First-principles data

- ordered Al1.25Ga0.75GeO5 [P1, triclinic]: DFT-LDA (remark: doubtful: it includes the strain energy of another functional's geometry) formation energy -2.5 eV/atom
- WCrMn4 [F-43m, cubic], Mo atom occupying a W lattice site (Mo_W), 1 out of 4: TM density of states within about 0.4 eV of the Fermi level 1.344 states/eV per atom
- SnS(100) [I4/m, tetragonal], d_slab = 16.6 Å: rev-vdW-DF2 electron affinity 4.0 eV [experiment: SnS (orthorhombic (GeS-type, Pnma)): electron affinity = 3.78 eV ((100) face, photoemission plus optical absorption)]
- Ba2PtAuAl4(010) [Amm2, orthorhombic], d_slab = 10.7 Å: hybrid DFT (HSE06) theoretical band gap 0.0 eV
- V3Cr4 [R-3, rhombohedral], Sn atom occupying a vanadium lattice site (Sn_V), 1 out of 12: hybrid DFT (HSE06) substitution energy 1.3 eV
- Ca3Cu4Ga4(100) [I-43m, cubic], d_slab = 11.2 Å: HISS (remark: doubtful: it includes the strain energy of another functional's geometry) surface energy 1.3 J/m2
- LiSrAs [Pnma, orthorhombic]: PET-OMAD-S (machine-learned potential) formation energy -1.0 eV/atom
- MnAgIn2Se2S2 [Fmm2, orthorhombic]: v2-sregTM magnetic moment 0.5 μB/atom
- CdHg2Se2Te(110) [Cmc21, orthorhombic], d_slab = 19.8 Å: DFT (r2SCAN) surface energy 0.2 J/m2
- Pt2Cu5Ge [Pbam, orthorhombic], neutral antisite Cu on the Ge sublattice (Cu_Ge), 32-atom supercell, referenced to the pure elements: PET-MAD-S 1.6 (machine-learned potential) formation energy -0.1 eV
- TaW2B4 [Immm], (100) surface, 7.7 Å film: rev-vdW-DF2 density of states within about 0.2 eV of the Fermi level 0.531 states/eV per atom
- TaMoTe4 [Pmn21, orthorhombic], 2D form, 2-layer stack: r2SCAN+D3(BJ) (remark: doubtful) work function 5.0 eV